Relaxed structures from a DFT study of interstitial Mn in As2Te3 (C2/m)

They can include metastable forms and reference structures, such as a clean host or a free molecule. Learned potentials proposed many of the starting structures, and made any amorphous part.

A periodic cell (As20MnTe30, charge -1, atomic moments summing to 2.5 μB), relaxed in r2SCAN+rVV10 with forces of up to 0.10 eV/Å left:
51
Lattice="-0.8559 0 9.9521 7.3066 -10.0542 0.0239 7.3066 10.0542 0.0239" pbc="T T T"
Te 5.365 -6.045 0.316
Te 5.464 -2.006 0.336
Te 5.52 6.078 0.317
Te 12.675 0.037 0.395
Te 5.531 2.051 0.413
As 2.933 2.036 1.335
As 2.942 -1.885 1.384
As 10.101 -0.022 1.386
As 10.335 -4.04 1.497
As 10.16 3.993 1.493
Te 7.411 8.217 2.628
Te 7.555 -7.888 2.748
Te 7.678 -4.053 2.8
Te 7.495 -0.13 2.822
Te 7.456 3.966 2.756
Te 4.145 -4.094 3.024
Te 11.079 -1.978 3.385
Te 3.645 0.024 3.435
Te 10.95 1.997 3.428
Te 3.842 4.033 3.402
As 1.138 0.091 4.144
As 8.461 1.925 4.222
As 7.718 6.159 4.219
As 8.663 -6.022 4.295
As 8.613 -2.036 4.297
Mn 2.718 -3.804 5.073
As 4.749 -2.295 5.525
As 5.29 6.075 5.641
As 5.22 -6.087 5.75
As 12.53 0.03 5.777
As 5.559 1.991 5.822
Te 3.021 2.033 6.523
Te 10.044 -0.016 6.583
Te 9.989 4.008 6.577
Te 10.046 -4.023 6.734
Te 2.464 -1.88 6.794
Te 6.135 -3.972 7.068
Te 6.253 -8.04 7.242
Te 6.396 4.178 7.19
Te 6.235 8.064 7.204
Te 6.444 0.025 7.285
As 3.663 4.098 8.452
As 3.509 -4.06 8.629
As 10.877 -2.065 8.558
As 3.967 0.127 8.649
As 10.877 1.924 8.7
Te 8.471 -6.014 9.611
Te 1.204 0.096 9.608
Te 8.312 1.971 9.644
Te 8.355 -2.082 9.669
Te 8.33 6.054 9.712

A periodic cell (As20MnTe30, charge +1, atomic moments summing to 3.8 μB), relaxed in r2SCAN+rVV10:
51
Lattice="-0.8559 0 9.9521 7.3066 -10.0542 0.0239 7.3066 10.0542 0.0239" pbc="T T T"
Te 5.434 -6.143 0.347
Te 5.352 1.96 0.344
Te 5.226 -2.047 0.369
Te 12.678 0.002 0.429
Te 5.473 6.063 0.368
As 2.656 -2.124 1.068
As 10.124 0.029 1.371
As 10.206 -3.891 1.517
As 2.873 2.13 1.489
As 10.32 3.964 1.625
Te 7.429 -0.028 2.727
Te 7.478 3.961 2.673
Te 7.639 -4.008 2.763
Te 7.104 8.042 2.948
Te 7.585 -7.96 3.038
Te 4.197 -4.218 3.33
Te 3.835 4.02 3.354
Te 10.951 -2.013 3.487
Te 3.756 -0.034 3.508
Te 10.91 1.934 3.476
Mn 2.351 -2.43 3.71
As 8.38 1.982 4.225
As 8.448 -1.963 4.285
As 8.693 -5.917 4.369
As 7.833 5.998 4.358
As 1.452 0.375 4.692
As 5.198 -6.005 5.62
As 5.181 -2.031 5.735
As 5.014 1.967 5.666
As 12.679 -0.029 5.848
As 5.171 6.018 5.769
Te 2.68 -2.138 6.563
Te 10.162 -0.038 6.597
Te 2.487 2.037 6.608
Te 10.069 3.963 6.65
Te 10.001 -4.023 6.733
Te 6.201 -4.073 7.181
Te 6.098 0.012 7.197
Te 6.131 3.915 7.156
Te 6.275 -8.039 7.278
Te 6.279 7.962 7.296
As 3.57 -4.202 8.53
As 10.92 -1.951 8.616
As 3.537 0.005 8.632
As 10.891 1.987 8.573
As 3.569 4.222 8.679
Te 8.333 5.824 9.566
Te 8.342 -6.022 9.747
Te 8.37 -2.02 9.668
Te 0.975 -0.007 9.667
Te 8.379 1.995 9.658

A periodic cell (As20MnTe30, charge +2, net moment 5 μB), relaxed in HSE06:
51
Lattice="-0.8559 0 9.9521 7.3066 -10.0542 0.0239 7.3066 10.0542 0.0239" pbc="T T T"
Mn 7.304 -4.021 0.043
Te 5.367 -6.092 0.384
Te 5.368 -1.948 0.388
Te 12.675 0.003 0.391
Te 5.369 2.009 0.371
Te 5.38 6.031 0.39
As 2.854 -2.041 1.451
As 10.189 0.08 1.478
As 2.881 1.926 1.451
As 10.16 4.055 1.478
As 10.285 -4.024 1.56
Te 7.454 -8.061 2.699
Te 7.466 0.02 2.719
Te 7.479 4.026 2.714
Te 7.471 8.033 2.702
Te 7.396 -4.019 2.925
Te 3.586 -4.019 3.412
Te 10.943 -2.01 3.424
Te 3.577 -0.015 3.415
Te 10.902 2.028 3.437
Te 3.626 4.011 3.403
As 8.472 -6.113 4.227
As 8.486 -1.935 4.236
As 1.095 -0.006 4.174
As 8.425 2.015 4.211
As 8.423 6.034 4.225
As 5.267 -6.11 5.806
As 5.276 -1.93 5.812
As 5.343 2.016 5.84
As 5.327 6.032 5.816
As 12.637 -0.004 5.857
Te 10.165 -4.023 6.63
Te 2.816 -2.002 6.613
Te 10.158 -0.016 6.628
Te 2.863 2.028 6.604
Te 10.116 4.019 6.641
Te 6.356 -4.022 7.114
Te 6.286 -8.062 7.327
Te 6.296 0.019 7.336
Te 6.279 4.029 7.334
Te 6.274 8.037 7.329
As 3.467 -4.022 8.481
As 10.899 -2.045 8.59
As 3.566 0.082 8.565
As 10.867 1.929 8.59
As 3.589 4.052 8.564
Te 1.078 0.001 9.643
Te 8.382 -6.095 9.652
Te 8.384 -1.952 9.66
Te 8.38 2.007 9.677
Te 8.371 6.033 9.653

A periodic cell (As20MnTe30, charge +1, net moment 4 μB), relaxed in HSE06:
51
Lattice="-0.8559 0 9.9521 7.3066 -10.0542 0.0239 7.3066 10.0542 0.0239" pbc="T T T"
Te 12.731 -0.123 0.346
Te 5.193 -6.064 0.353
Te 5.342 -2.053 0.35
Te 5.476 2.043 0.351
Te 5.359 6.031 0.383
As 9.959 3.903 1.045
As 10.126 -3.983 1.348
As 2.901 -1.852 1.494
As 2.938 2.177 1.517
As 10.371 -0.037 1.657
Te 7.492 -0.091 2.647
Te 7.443 -4.054 2.724
Te 7.695 -7.999 2.751
Te 7.071 3.932 2.959
Te 7.608 8.194 3.072
Te 3.859 0.002 3.336
Te 11.568 1.797 3.298
Te 3.719 -4.045 3.526
Te 10.905 -2.082 3.478
Te 3.668 4.014 3.476
Mn 9.658 3.564 3.759
As 8.385 -2.049 4.194
As 8.48 -5.965 4.276
As 1.425 0.168 4.334
As 7.757 1.895 4.354
As 8.767 6.499 4.756
As 12.477 0.004 5.638
As 5.016 -2.058 5.678
As 5.123 -6.046 5.753
As 5.141 1.982 5.796
As 5.358 5.986 5.818
Te 10.166 -4.079 6.588
Te 2.504 -1.948 6.614
Te 9.96 3.888 6.628
Te 10.059 -0.073 6.654
Te 2.669 2.008 6.747
Te 6.174 -8.108 7.146
Te 6.078 -4.014 7.194
Te 6.095 -0.111 7.179
Te 6.263 3.933 7.28
Te 6.259 8.032 7.253
As 10.853 1.797 8.503
As 10.888 -2.039 8.576
As 3.622 4.097 8.592
As 3.546 -4.008 8.668
As 3.535 0.246 8.693
Te 8.395 -2.058 9.649
Te 8.364 1.793 9.566
Te 8.411 -6.047 9.688
Te 8.304 6.019 9.691
Te 1.045 0.03 9.755

A periodic cell (As20MnTe30, net moment 5 μB), relaxed in HSE06:
51
Lattice="-0.8559 0 9.9521 7.3066 -10.0542 0.0239 7.3066 10.0542 0.0239" pbc="T T T"
Te 5.461 -6.026 0.298
Te 5.459 -1.982 0.298
Te 5.449 2.016 0.345
Te 5.502 6.047 0.258
Te 12.767 0.025 0.375
As 10.211 0.051 1.384
As 2.891 1.993 1.355
As 10.352 -4.003 1.511
As 3.022 -2.094 1.489
As 10.327 4.127 1.506
Te 7.534 3.901 2.585
Te 7.532 8.194 2.594
Te 7.691 -7.971 2.842
Te 7.695 -0.044 2.836
Te 7.828 -4.002 2.861
Te 4.101 -4.006 3.142
Te 11.225 -1.979 3.405
Te 3.782 -0.038 3.386
Te 11.084 2.077 3.41
Te 3.918 4.021 3.382
As 7.181 6.045 4.063
As 1.328 0 4.205
As 8.629 2.041 4.222
As 8.805 -6.022 4.355
As 8.806 -1.99 4.356
Mn 9.493 6.044 5.049
As 4.846 6.042 5.517
As 12.482 0.027 5.698
As 5.163 2.015 5.67
As 5.16 -6.056 5.763
As 5.146 -1.955 5.755
Te 10.054 0.014 6.602
Te 2.736 2.029 6.574
Te 2.69 -1.928 6.695
Te 10.008 3.964 6.72
Te 9.785 -4.005 6.868
Te 6.148 4.107 6.99
Te 6.152 7.984 6.989
Te 6.256 -8.019 7.165
Te 6.155 -4.002 7.178
Te 6.248 0.007 7.155
As 10.909 -2.058 8.544
As 3.602 4.099 8.53
As 3.588 -4.006 8.593
As 3.687 0.098 8.704
As 11.005 1.94 8.734
Te 1.144 0.06 9.668
Te 8.458 1.98 9.692
Te 8.418 6.044 9.704
Te 8.46 -5.99 9.751
Te 8.465 -2.018 9.751

A periodic cell (As20MnTe30, charge -1, net moment 4 μB), relaxed in HSE06:
51
Lattice="-0.8559 0 9.9521 7.3066 -10.0542 0.0239 7.3066 10.0542 0.0239" pbc="T T T"
Te 5.504 6.084 0.244
Te 5.375 -6.058 0.267
Te 5.484 -1.997 0.291
Te 12.659 0.032 0.371
Te 5.503 2.041 0.374
As 2.944 1.967 1.317
As 3.008 -1.975 1.366
As 10.114 0.021 1.392
As 10.357 -4.052 1.534
As 10.232 4.109 1.492
Te 7.475 8.172 2.617
Te 7.534 4.013 2.725
Te 7.674 -7.934 2.835
Te 7.849 -4.058 2.894
Te 7.614 -0.056 2.896
Te 4.236 -4.07 2.955
Te 11.201 -1.952 3.381
Te 3.725 -0.043 3.388
Te 11.046 2.066 3.407
Te 3.981 4.024 3.373
As 1.257 0.001 4.166
As 8.613 2.015 4.268
As 7.51 6.129 4.281
As 8.868 -6.053 4.368
As 8.797 -1.993 4.366
Mn 2.636 -3.786 4.988
As 5.009 6.074 5.51
As 4.713 -2.329 5.584
As 12.385 0.032 5.701
As 5.152 -6.13 5.769
As 5.425 2.025 5.759
Te 2.939 2.031 6.533
Te 9.939 0.011 6.59
Te 9.981 4.022 6.644
Te 9.836 -4.027 6.809
Te 2.461 -1.9 6.841
Te 6.074 -4.017 7.091
Te 6.236 4.216 7.051
Te 6.077 8.052 7.067
Te 6.176 -8.098 7.226
Te 6.387 0.133 7.275
As 3.602 4.11 8.443
As 3.527 -4.078 8.588
As 10.832 -2.087 8.574
As 3.972 0.114 8.637
As 10.855 1.923 8.72
Te 1.202 0.086 9.631
Te 8.489 -6.011 9.711
Te 8.331 1.973 9.724
Te 8.367 6.033 9.688
Te 8.367 -2.061 9.774

A periodic cell (As20MnTe30, charge -3), relaxed in HSE06:
51
Lattice="-0.8559 0 9.9521 7.3066 -10.0542 0.0239 7.3066 10.0542 0.0239" pbc="T T T"
Te 5.264 -6.081 0.248
Te 5.463 -2 0.181
Te 5.253 2.069 0.265
Te 12.499 -0.096 0.47
Te 5.187 6.111 0.456
As 2.632 2.013 1.171
As 9.953 4.041 1.209
As 3.021 -2.004 1.504
As 10.012 -4.049 1.653
As 10.04 0.018 1.664
Mn 9.362 -2.015 2.701
Te 7.527 -8.12 2.777
Te 7.439 -3.991 2.833
Te 7.567 4.104 2.828
Te 7.835 8.045 2.843
Te 7.466 -0.02 2.872
Te 3.862 -4.088 3.218
Te 3.842 0.088 3.221
Te 10.977 1.985 3.331
Te 3.607 4.03 3.308
Te 11.711 -2.041 3.458
As 1.449 0.071 4.238
As 8.474 -5.973 4.269
As 8.55 1.938 4.309
As 8.8 5.96 4.307
As 8.578 -2.011 4.945
As 12.224 -0.161 5.437
As 4.888 6.135 5.44
As 5.415 -1.991 5.704
As 5.396 -6.166 5.823
As 5.486 2.157 5.872
Te 9.715 -3.986 6.362
Te 9.753 -0.051 6.357
Te 2.933 2.048 6.437
Te 2.873 -1.996 6.476
Te 10.16 4.009 6.475
Te 6.037 8.009 6.925
Te 6.34 -8.084 7.283
Te 6.227 -4.006 7.25
Te 6.263 -0.005 7.29
Te 6.387 4.09 7.362
As 3.519 -3.973 8.446
As 3.519 -0.013 8.454
As 3.499 4 8.65
As 10.795 2.021 8.698
As 10.64 -2.025 8.897
Te 8.236 -6.202 9.414
Te 1.024 -0.123 9.55
Te 8.237 2.165 9.46
Te 8.326 6.159 9.595
Te 8.119 -2.012 9.904

A periodic cell (As20MnTe30, charge -3, net moment 2 μB), relaxed in HSE06 with forces of up to 0.12 eV/Å left:
51
Lattice="-0.8559 0 9.9521 7.3066 -10.0542 0.0239 7.3066 10.0542 0.0239" pbc="T T T"
Te 5.557 -2.01 0.107
Te 5.333 -6.081 0.359
Te 5.332 2.061 0.355
Te 12.37 -0.012 0.505
Te 5.065 6.049 0.481
As 2.77 1.857 1.228
As 3.02 -2.013 1.348
As 10.077 4.177 1.253
As 9.872 -4.234 1.502
As 9.868 0.21 1.498
Te 7.818 8.044 2.63
Te 7.46 -8.202 2.716
Te 7.452 4.177 2.713
Mn 9.212 -2.013 2.781
Te 7.267 -4.121 2.896
Te 7.264 0.094 2.888
Te 3.772 -4.096 3.281
Te 3.771 0.067 3.282
Te 10.801 1.999 3.318
Te 3.498 4.031 3.296
Te 11.755 -2.007 3.473
As 8.345 -6.127 4.213
As 1.332 -0.001 4.186
As 8.338 2.104 4.204
As 8.637 6.03 4.203
As 8.741 -2.009 5.317
As 12.218 -0.129 5.529
As 4.909 6.168 5.497
As 6.241 -2.011 5.757
As 5.461 -6.312 5.863
As 5.457 2.294 5.855
Te 3.171 -2.013 6.423
Te 9.741 -4.07 6.545
Te 2.926 2.049 6.459
Te 10.234 3.983 6.477
Te 9.745 0.05 6.553
Te 6.045 8.043 6.966
Te 6.373 -4.23 7.281
Te 6.366 0.209 7.279
Te 6.261 -8.286 7.374
Te 6.253 4.263 7.373
As 3.685 -3.875 8.299
As 3.685 -0.145 8.296
As 10.793 2.138 8.71
As 3.486 3.897 8.688
As 10.621 -2.01 8.894
Te 8.185 -6.326 9.443
Te 8.189 2.304 9.436
Te 1.103 -0.146 9.543
Te 8.411 6.179 9.565
Te 8.095 -2.014 9.701

A periodic cell (As20MnTe30, charge +5), relaxed in HSE06:
51
Lattice="-0.8559 0 9.9521 7.3066 -10.0542 0.0239 7.3066 10.0542 0.0239" pbc="T T T"
Te 5.42 -6.075 0.31
Te 5.463 2.06 0.283
Te 5.347 6.081 0.285
Te 5.358 -2.008 0.403
Te 12.683 -0.042 0.357
As 10.068 -4.03 1.163
As 10.137 0.028 1.223
As 2.95 1.967 1.307
As 10.182 4.107 1.281
As 2.998 -2.025 1.56
Te 7.559 -3.98 2.819
Te 7.562 -0.034 2.786
Te 7.611 3.891 2.863
Te 7.763 -7.889 3.015
Te 10.994 -2.014 3.174
Te 3.771 -4.061 3.396
Te 3.936 0.063 3.393
Te 11.143 1.99 3.411
Te 3.935 4.132 3.442
Te 7.327 7.846 3.558
As 8.703 -5.826 4.338
As 8.584 -2.001 4.278
As 8.625 1.861 4.278
As 8.698 5.684 4.451
As 1.663 0.396 4.611
Mn 5.404 7.965 4.993
As 12.085 0.304 5.319
As 4.8 5.674 5.458
As 5.159 1.873 5.639
As 5.159 -5.958 5.669
As 5.121 -2.035 5.691
Te 9.848 0.021 6.63
Te 2.664 1.995 6.563
Te 9.859 -3.946 6.681
Te 2.711 -2.033 6.716
Te 10.056 3.953 6.711
Te 6.181 -8.185 6.911
Te 6.15 3.987 6.98
Te 6.153 -4.021 7.201
Te 6.135 -0.049 7.204
Te 6.273 8.409 7.21
As 10.995 -1.944 8.375
As 3.62 -4.035 8.565
As 3.561 -0.103 8.553
As 10.973 2.016 8.612
As 3.702 4.054 8.666
Te 8.411 -1.993 9.499
Te 8.417 2.082 9.545
Te 8.413 -6.123 9.57
Te 1.079 0.031 9.726
Te 8.406 6.073 9.713

A periodic cell (As20MnTe30, charge +5, net moment 2 μB), relaxed in HSE06:
51
Lattice="-0.8559 0 9.9521 7.3066 -10.0542 0.0239 7.3066 10.0542 0.0239" pbc="T T T"
Te 5.426 -6.091 0.349
Te 12.633 -0.021 0.337
Te 5.386 2.05 0.277
Te 5.335 6.039 0.281
Te 5.441 -1.989 0.386
As 10.049 -3.964 1.198
As 10.057 -0.009 1.201
As 2.874 1.98 1.262
As 10.184 4.112 1.31
As 3.065 -2.016 1.62
Te 7.547 -3.997 2.845
Te 7.525 0.013 2.852
Te 7.634 3.9 2.873
Te 7.562 7.814 2.878
Te 7.695 -7.927 3.029
Te 10.947 -1.995 3.088
Te 3.83 -4.092 3.403
Te 3.949 0.035 3.376
Te 3.898 4.086 3.418
Te 11.163 1.993 3.477
As 8.583 -1.997 4.268
As 8.634 1.908 4.321
As 8.661 5.878 4.313
As 8.693 -5.861 4.356
As 1.63 0.337 4.521
Mn 5.73 8.007 4.89
As 12.076 0.44 5.436
As 4.751 5.57 5.438
As 5.197 -5.933 5.709
As 5.137 -2.057 5.724
As 5.118 1.845 5.67
Te 2.589 1.92 6.505
Te 9.849 -3.978 6.661
Te 2.709 -2.089 6.749
Te 9.863 0.023 6.69
Te 10.064 4.031 6.714
Te 6.163 -8.071 7.003
Te 6.107 3.937 6.992
Te 6.12 -0.061 7.226
Te 6.186 -4 7.254
Te 6.379 8.249 7.461
As 11.141 -1.907 8.404
As 3.628 -4.025 8.615
As 3.557 -0.148 8.596
As 10.891 2.099 8.604
As 3.619 4.051 8.646
Te 8.351 -1.977 9.506
Te 8.362 -6.134 9.567
Te 8.361 2.138 9.557
Te 8.401 6.072 9.748
Te 1.062 -0.061 9.78

A periodic cell (As20MnTe30, charge +5, net moment 4 μB), relaxed in HSE06:
51
Lattice="-0.8559 0 9.9521 7.3066 -10.0542 0.0239 7.3066 10.0542 0.0239" pbc="T T T"
Mn 7.306 -4.023 0.024
Te 5.341 -6.051 0.336
Te 5.36 -1.978 0.353
Te 12.7 0.059 0.386
Te 5.396 1.974 0.374
Te 5.45 6.05 0.389
As 2.796 -2.04 1.368
As 2.858 1.924 1.432
As 10.089 4.028 1.41
As 10.165 0.073 1.455
As 10.364 -4.013 1.586
Te 7.445 4.011 2.647
Te 7.451 8.04 2.637
Te 7.47 -8.036 2.683
Te 7.466 -0.023 2.692
Te 7.424 -4.028 2.92
Te 3.541 -4.023 3.304
Te 10.948 -2.012 3.446
Te 3.55 -0.026 3.355
Te 10.855 2.022 3.401
Te 3.645 3.985 3.408
As 1.055 -0.023 4.146
As 8.478 -6.11 4.242
As 8.359 2.021 4.178
As 8.389 6.031 4.155
As 8.471 -1.948 4.251
As 5.287 -6.095 5.75
As 5.28 -1.933 5.761
As 12.703 -0.01 5.845
As 5.395 2.033 5.831
As 5.365 6.033 5.844
Te 2.807 -1.975 6.574
Te 10.209 -0.011 6.627
Te 2.902 2.034 6.625
Te 10.117 4.022 6.582
Te 10.215 -4.022 6.7
Te 6.336 -4.016 7.08
Te 6.292 -8.02 7.308
Te 6.29 -0.008 7.319
Te 6.306 4.026 7.361
Te 6.312 8.053 7.35
As 3.396 -4.029 8.413
As 3.597 0.088 8.549
As 10.979 -2.016 8.614
As 10.902 1.939 8.571
As 3.658 4.051 8.609
Te 1.059 0.038 9.605
Te 8.368 1.951 9.64
Te 8.311 6.015 9.612
Te 8.401 -6.065 9.652
Te 8.42 -1.997 9.67

A periodic cell (As20MnTe30, net moment 3 μB), relaxed in HSE06:
51
Lattice="-0.8559 0 9.9521 7.3066 -10.0542 0.0239 7.3066 10.0542 0.0239" pbc="T T T"
Te 5.364 -6.031 0.347
Te 5.363 -1.977 0.346
Te 5.494 6.047 0.294
Te 12.759 0.028 0.385
Te 5.445 2.012 0.359
As 10.325 -4.008 1.439
As 10.232 -0.015 1.417
As 2.916 2.056 1.388
As 2.885 -1.998 1.462
As 10.191 4.033 1.481
Te 7.427 3.788 2.636
Te 7.426 8.296 2.635
Te 7.607 -7.902 2.76
Te 7.703 -4.002 2.773
Te 7.615 -0.108 2.766
Te 4.018 -4.005 3.1
Te 3.825 4.039 3.349
Te 11.136 -2 3.374
Te 3.666 0.015 3.379
Te 10.983 2.028 3.401
As 7.396 6.042 3.971
As 1.206 0.125 4.184
As 8.526 1.915 4.214
As 8.68 -5.98 4.257
As 8.686 -2.032 4.261
Mn 9.589 6.047 5.099
As 5.277 2.008 5.747
As 5.249 6.046 5.737
As 5.221 -6.034 5.786
As 5.213 -1.978 5.781
As 12.591 0.034 5.773
Te 10.142 -0.015 6.592
Te 2.828 2.061 6.568
Te 10.042 -4.005 6.739
Te 2.736 -1.882 6.65
Te 10.048 3.923 6.675
Te 6.294 -7.998 7.21
Te 6.227 -4.001 7.209
Te 6.29 -0.013 7.203
Te 6.319 4.042 7.156
Te 6.323 8.051 7.154
As 10.928 -2.059 8.548
As 3.617 4.097 8.523
As 3.537 -4.006 8.665
As 3.655 0.119 8.699
As 10.969 1.92 8.725
Te 1.134 0.086 9.637
Te 8.463 -5.989 9.658
Te 8.469 -2.021 9.659
Te 8.445 1.952 9.662
Te 8.359 6.045 9.684

A periodic cell (As20MnTe30, net moment 5 μB), relaxed in HSE06:
51
Lattice="-0.8559 0 9.9521 7.3066 -10.0542 0.0239 7.3066 10.0542 0.0239" pbc="T T T"
Te 5.479 -6.025 0.285
Te 5.476 -1.984 0.285
Te 5.452 2.009 0.35
Te 5.497 6.047 0.278
Te 12.763 0.034 0.376
As 10.197 0.052 1.384
As 2.885 1.987 1.356
As 3.046 -2.095 1.486
As 10.353 4.132 1.509
As 10.349 -4.008 1.554
Te 7.554 3.894 2.564
Te 7.549 8.201 2.562
Te 7.689 -7.99 2.842
Te 7.694 -0.024 2.844
Te 7.817 -4.006 2.862
Te 4.069 -4.005 3.158
Te 11.221 -1.977 3.405
Te 3.794 -0.037 3.398
Te 11.104 2.077 3.421
Te 3.912 4.018 3.38
As 7.159 6.047 4.013
As 1.334 -0.019 4.2
As 8.645 2.058 4.227
As 8.8 -6.038 4.348
As 8.802 -1.977 4.349
Mn 9.433 6.048 5.04
As 4.838 6.047 5.562
As 5.156 -6.063 5.75
As 5.15 -1.949 5.747
As 12.472 0.021 5.702
As 5.167 2.021 5.678
Te 10.04 0.016 6.599
Te 2.735 2.028 6.572
Te 2.686 -1.942 6.694
Te 9.997 3.984 6.716
Te 9.791 -4.006 6.884
Te 6.155 4.113 6.996
Te 6.156 7.983 6.994
Te 6.252 0.004 7.148
Te 6.252 -8.017 7.151
Te 6.162 -4.004 7.155
As 3.601 -4.008 8.568
As 10.908 -2.053 8.579
As 3.602 4.091 8.556
As 3.686 0.099 8.702
As 10.995 1.941 8.729
Te 1.147 0.054 9.656
Te 8.455 1.986 9.686
Te 8.446 6.045 9.707
Te 8.459 -5.998 9.758
Te 8.46 -2.014 9.758

A periodic cell (As20MnTe30, charge +2, net moment 5 μB), relaxed in DD-RSH-CAM:
51
Lattice="-0.8559 0 9.9521 7.3066 -10.0542 0.0239 7.3066 10.0542 0.0239" pbc="T T T"
Mn 7.304 -4.021 0.044
Te 5.356 -6.095 0.411
Te 5.359 -1.941 0.417
Te 12.692 0.004 0.399
Te 5.385 2.007 0.381
Te 5.395 6.03 0.401
As 2.868 1.945 1.449
As 2.822 -2.033 1.456
As 10.178 0.063 1.475
As 10.129 4.047 1.484
As 10.286 -4.023 1.568
Te 7.452 -8.047 2.702
Te 7.466 0.006 2.722
Te 7.446 4.028 2.711
Te 7.437 8.033 2.7
Te 7.388 -4.021 2.955
Te 3.585 -4.02 3.42
Te 10.954 -2.009 3.428
Te 3.581 -0.021 3.437
Te 3.636 4.015 3.406
Te 10.904 2.032 3.458
As 1.079 -0.007 4.179
As 8.407 2.018 4.218
As 8.408 6.035 4.225
As 8.478 -6.115 4.261
As 8.492 -1.935 4.269
As 5.26 -6.111 5.774
As 5.271 -1.931 5.779
As 5.361 2.018 5.834
As 5.342 6.032 5.816
As 12.653 -0.007 5.851
Te 10.164 -4.024 6.62
Te 2.807 -2.003 6.611
Te 10.155 -0.021 6.608
Te 2.861 2.031 6.581
Te 10.105 4.02 6.639
Te 6.363 -4.024 7.086
Te 6.286 -8.049 7.324
Te 6.298 0.005 7.334
Te 6.312 4.031 7.337
Te 6.307 8.036 7.333
As 3.465 -4.021 8.473
As 10.929 -2.038 8.584
As 3.578 0.064 8.567
As 10.879 1.947 8.592
As 3.622 4.043 8.557
Te 8.393 -6.101 9.623
Te 8.395 -1.946 9.63
Te 1.06 0.003 9.635
Te 8.357 6.033 9.64
Te 8.364 2.006 9.667

A periodic cell (As20MnTe30, charge +1, net moment 4 μB), relaxed in DD-RSH-CAM:
51
Lattice="-0.8559 0 9.9521 7.3066 -10.0542 0.0239 7.3066 10.0542 0.0239" pbc="T T T"
Te 12.74 -0.118 0.349
Te 5.522 2.035 0.34
Te 5.2 -6.081 0.367
Te 5.369 -2.058 0.359
Te 5.374 6.043 0.382
As 9.946 3.902 1.055
As 10.133 -3.984 1.346
As 2.889 -1.868 1.503
As 2.976 2.171 1.537
As 10.352 -0.065 1.607
Te 7.432 -0.12 2.613
Te 7.753 -8.003 2.807
Te 7.454 -4.079 2.752
Te 7.049 3.939 2.89
Te 7.626 8.209 3.061
Te 11.645 1.783 3.279
Te 3.911 -0.001 3.371
Te 3.751 -4.027 3.543
Te 10.9 -2.071 3.496
Te 3.727 4.042 3.481
Mn 9.667 3.554 3.858
As 8.361 -2.041 4.21
As 8.534 -5.953 4.337
As 7.609 1.87 4.332
As 1.482 0.16 4.404
As 8.746 6.485 4.735
As 12.403 0.051 5.52
As 5.101 -6.034 5.736
As 4.982 -2.055 5.66
As 5.122 1.979 5.744
As 5.368 5.994 5.797
Te 10.161 -4.066 6.595
Te 2.466 -1.971 6.633
Te 10.02 -0.058 6.642
Te 9.932 3.907 6.698
Te 2.623 2.009 6.763
Te 6.152 -8.121 7.094
Te 6.072 -4.011 7.189
Te 6.081 -0.101 7.158
Te 6.245 8.037 7.231
Te 6.26 3.919 7.26
As 10.866 1.811 8.489
As 10.925 -2.035 8.551
As 3.639 4.082 8.582
As 3.566 -4 8.684
As 3.564 0.223 8.684
Te 8.35 1.791 9.542
Te 8.415 -6.059 9.703
Te 8.397 -2.036 9.664
Te 8.293 6.041 9.713
Te 1.05 0.027 9.782

A periodic cell (As20MnTe30, charge -1, net moment 4 μB), relaxed in DD-RSH-CAM:
51
Lattice="-0.8559 0 9.9521 7.3066 -10.0542 0.0239 7.3066 10.0542 0.0239" pbc="T T T"
Te 5.407 -6.075 0.248
Te 5.535 6.083 0.249
Te 5.494 -1.991 0.294
Te 12.67 0.038 0.366
Te 5.511 2.051 0.389
As 3.012 -2.004 1.38
As 10.089 0.03 1.393
As 2.934 1.968 1.353
As 10.259 4.11 1.462
As 10.344 -4.052 1.55
Te 7.454 8.197 2.586
Te 7.525 3.979 2.708
Te 7.69 -7.926 2.888
Te 7.869 -4.075 2.93
Te 7.631 -0.065 2.93
Te 4.27 -4.071 2.958
Te 11.246 -1.951 3.392
Te 3.758 -0.058 3.413
Te 11.09 2.069 3.398
Te 4.031 4.018 3.38
As 1.27 -0.014 4.184
As 7.381 6.126 4.226
As 8.645 2.013 4.297
As 8.925 -6.053 4.442
As 8.832 -1.998 4.413
Mn 2.554 -3.802 4.956
As 4.936 6.074 5.439
As 4.783 -2.244 5.617
As 5.114 -6.117 5.734
As 12.363 0.021 5.665
As 5.414 2.026 5.745
Te 2.909 2.021 6.531
Te 9.901 0.008 6.571
Te 9.933 4.014 6.661
Te 9.759 -4.028 6.835
Te 2.485 -1.889 6.867
Te 6.227 4.227 7.02
Te 6.071 8.042 7.023
Te 6.068 -4.012 7.101
Te 6.15 -8.076 7.192
Te 6.381 0.107 7.261
As 3.636 4.115 8.457
As 3.544 -4.051 8.561
As 10.868 -2.089 8.584
As 3.939 0.126 8.649
As 10.872 1.919 8.691
Te 1.203 0.084 9.63
Te 8.497 -6.02 9.727
Te 8.311 1.966 9.698
Te 8.365 6.041 9.677
Te 8.375 -2.067 9.774
